Cs1 Se3 (P$\bar{1}$) | DFT-PBEsol | enthalpy of formation: -0.53 eV/atom
pre-perovskite PbTiO3 (I4/m), -3.6% uniaxial strain along [001] | DFT-PBEsol | average volume per atom: 14.5 A^3/atom [measured: unstrained PbTiO3 (I4/m): volume = 14.65 Å³/atom (293 K, diffraction)]
aluminum monoselenide (P6$_{3}$mc) | rVV10 | average volume per atom: 25.7 A^3/atom
Cr1 Ti2 Zn1 (P4/mmm) | DFT-r2SCAN | bulk modulus K: 140 GPa
Hf2 In1 V1 (P4/mmm), +1% equibiaxial strain in (001), other strain components zero | DFT-r2SCAN | mean NN distance: 2.911 Å | minimum first-shell distance around Hf: 2.854 Å | longest center-to-vertex distance in the Hf coordination polyhedron: 3.422 Å
Co3 Cu1 Hf8 (C222) | DFT-r2SCAN | enthalpy of formation: -0.18 eV/atom
Pt2 Y1 Zr1 (P4/mmm) | DFT-PBEsol | Debye temperature from elastic wave velocities: 216.0 K
VCu (Pm-3m) | DFT-r2SCAN | calculated E$_{g}$: 0.00 eV
Ba2TiSnO6 (P4/mmm), +1.8% shear strain between [001] and [110] | DFT-PBEsol | calculated E$_{g}$ (direct): 2.925 eV
In2 N6 Sc3 Y1 (Amm2), -3.6% equibiaxial strain in (001), other strain components zero | DFT-PBEsol | energy difference ΔE with respect to the unstrained lattice: 50.57 meV atom⁻¹ | mean in-plane stress (negative in compression): -20.03 GPa
La2SiO5 (C2/c), -3% biaxial strain in the (001) plane | AM05 (remark: doubtful) | reciprocal of the direction-averaged inverse hole effective mass: 2.961 m_e
La3 N6 Ni2 (I4/mmm), under 3 GPa | MS-B86bl (remark: doubtful: the average over energy may be far from the value at the Fermi level itself, and can even change the other way) | average DOS within approximately ±0.4 eV of the Fermi level: 0.505 states/eV per atom
Pb2BiTaO6 (P4/mmm) | DFT-r2SCAN | unit-cell parameter a: 4.236 Å | unit-cell edge length c: 8.504 Å | theoretical density: 9.798 g/cm³ | mean NN distance: 2.229 Å | minimum first-shell distance around Bi: 2.118 Å | longest center-to-vertex distance in the Bi coordination polyhedron: 2.326 Å
ordered CdS$_{0.8}$Se$_{0.2}$ (R3m), -0.5% (0001) biaxial strain | DFT-r2SCAN | (0001) out-of-plane strain: 0.462 %
Li2 Nb6 O30 Ti7 (P3), uniaxial strain ∥ [1$\bar{1}$00]: -3% | DFT-r2SCAN | average volume per atom: 11.6 A^3/atom
D019 WCo3 (P63/mmc), +1.6% biaxial strain in the (10-10) plane | MS1 | net spin moment: 0.49 Bohr magnetons per atom
BaIrPb (P4/nmm), at 8 GPa | PBEsol+SOC | average DOS within approximately ±0.2 eV of the Fermi level: 0.718 states/eV per atom
AgPbOBr (P4/nmm), at 1 GPa | DFT-HSE06 | calculated E$_{g}$: 1.22 eV
Al1 P1 S2 Se2 (P1) | r²SCAN+D3(BJ) | enthalpy of formation: -0.61 eV/atom
Cu2 In1 Ni2 Sb1 (P$\bar{6}$m2) | DFT-PBEsol (remark: doubtful: the cell is unstable against strain in DFT) | elastic constant C$_{11}$: 66.30 GPa | elastic constant C$_{12}$: 269.4 GPa | elastic constant C$_{13}$: 84.46 GPa | elastic constant C$_{33}$: 241.9 GPa | elastic constant C$_{44}$: 22.40 GPa
Co5 Hf4 Y1 (P4/mmm) | PET-OMat-S (machine-learned potential) | enthalpy of formation: -0.36 eV/atom
ordered RhIn$_{0.25}$Al$_{0.75}$ (P4/mmm), -2% (001) biaxial strain | DFT-r2SCAN | average DOS within approximately ±0.2 eV of the Fermi level: 0.278 states/eV per atom | energy difference ΔE with respect to the unstrained lattice: 4.375 meV atom⁻¹ | mean in-plane stress (negative in compression): -3.312 GPa
Ag2 Nb1 (P6/mmm), lattice parameters set to NbCu$_{2}$ values | DFT-PBEsol | average DOS within approximately ±0.2 eV of the Fermi level: 0.253 states/eV per atom | ⟨v$_{F}$⟩: 7.184 10⁵ m/s | G$_{VRH}$: 154.7 GPa | Young's modulus (Voigt–Reuss–Hill average): 415.1 GPa | elastic constant C$_{11}$: 737.5 GPa | elastic constant C$_{12}$: 373.9 GPa
Br2 H6 S1 Se1 (R3m), +1% (0001) biaxial strain | rev-vdW-DF2 | average volume per atom: 15.8 A^3/atom
Mg1 Pb2 Se1 Te2 (I4/mmm) | DFT-r2SCAN | reciprocal of the direction-averaged inverse hole effective mass: 0.155 m_e
C12H8AgN5O3 (C2, no. 5), at 4.5 gigapascals | r²SCAN+D3(BJ) | average volume per atom: 9.0 A^3/atom [measured: C12H8AgN5O3 (C2) at ambient pressure: volume = 11.46 Å³/atom (293 K, diffraction)]
AuCu2Li (I-4m2), +2.4% biaxial strain in the (110) plane | DFT-HSE06 | average DOS within approximately ±0.2 eV of the Fermi level: 0.218 states/eV per atom | ⟨v$_{F}$⟩: 12.02 10⁵ m/s
Mg1 Pb4 S2 Se3 (R$\bar{3}$m) | DFT-HSE06 | bulk modulus K: 56 GPa
Co6 Fe1 Ga3 (P2$_{1}$/m), uniaxial strain ∥ [100]: -3% | DFT-PBEsol | average volume per atom: 11.1 A^3/atom
C1 In2 Sc2 (R$\bar{3}$m) | DFT-r2SCAN | average DOS within approximately ±0.2 eV of the Fermi level: 0.451 states/eV per atom
Pb3 S4 Sn1 (C2/c) | AM05 (remark: doubtful: it includes the strain energy of another functional's geometry) | enthalpy of formation: -0.53 eV/atom
Cu1 Mn2 Nb1 O6 (R3) | DFT-HSE06 | net spin moment: 0.20 Bohr magnetons per atom